Simulation summary

With PET-MAD-S 1.6 (machine-learned potential), we obtain for Si4C3Ge in Pmm2, #25 ((001) plane strained biaxially by -1%) a volume of 12 Å³ per atom.

Experimentally, unstrained Cu2GeSe3 (Imm2) has a band gap of 0.78 eV. Calculations on orthorhombic Cu2GeSe3 in Imm2, #44 (+1% biaxial strain parallel to (001), zero out-of-plane strain) with AM05 yield a calculated band gap of 0.0 eV.

With PBEsol, we obtain for lanthanum gallium oxide (La7GaO12) in P1, #1 (remark: doubtful) a hole mass (harmonic mean over directions) of 5.286 m_e.

Calculations on barium lead titanium oxide (BaPbTi3O8) in Cm, #8 with LDA+U yield a hole mass (harmonic mean over directions) of 1.700 m_e.